Simulation summary

MACE-MPA-0 (machine-learned potential) gives C5 Hf2 Si3 (space group #119) an enthalpy of formation of -0.13 eV atom⁻¹.

DFT (r2SCAN) predicts that ZnSb2SeSCl2 (space group Cm) has a median energy of optical excitations of 4.553 eV.

SevenNet-0 (machine-learned potential) predicts that ordered Ta3Al0.5Ga0.5 (space group #115) (remark: without LO-TO splitting) has an ω_max(Γ) of 260 1/cm.

rMGGAC predicts that Fe-langasite Sr3Fe3Si2SbO14 (spins up-up-down) has a maximum atom-resolved spin moment of 4.153 μ_B. In the lab, Sr3Fe3Si2SbO14 (P321) shows an ordered moment of 4.31 μB (for Fe, 1.8 K, neutron powder diffraction).